First-principles data

r²SCAN run on TiGeO4 (Pmn21) finished: magnetic moment per atom = 0.00 Bohr magnetons per atom
r²SCAN+rVV10 run on TlInSe2 (C2/m) finished: enthalpy of formation = -0.63 eV per atom
r²SCAN+rVV10 run on K2AuH2 (I4/mmm) finished: enthalpy of formation = -0.23 eV per atom
r²SCAN run on NbNi2Ir (Pmmn) finished: current spin polarization P (majority minus minority) = 0.0 %, minimum plasma energy ħω_p over all directions = 2.28 eV, maximum directional plasma frequency ωp,max = 2.29 eV, resistivity × mean free path (ρλ) = 27.5 10⁻¹⁶ Ω m², best-axis ρλ product = 27.0 10⁻¹⁶ Ω m², resistivity × electron MFP, worst axis = 28.3 10⁻¹⁶ Ω m²
r²SCAN run on KSnSb (P63mc) finished: electronic contribution to the dielectric constant = 9.81
r²SCAN run on HfTiH3 (Pma2) finished: volume per atom = 9.3 A^3/atom
GGA-PBEsol run on ReGa4 (Im-3m) finished: 300 K nanowire resistivity for a square cross section 8 nm on a side = 80.2 micro-ohm cm
DFT-LDA run on BaIr2P2 (I4/mmm) finished: volume per atom = 19.0 A^3/atom [experimental value: volume 19.58 Å³/atom (diffraction)]
GGA-PBEsol run on LiNiSb (F-43m) finished: enthalpy of formation = -0.35 eV per atom
r²SCAN run on Ca4Ga3Si5 (P-6m2) finished: volume per atom = 21.1 A^3/atom
r²SCAN run on K3Nb2V3O14 (P31m) finished: calculated Eg = 2.27 eV
r²SCAN run on ScRh2Pb (I4/mmm) finished: enthalpy of formation = -0.68 eV per atom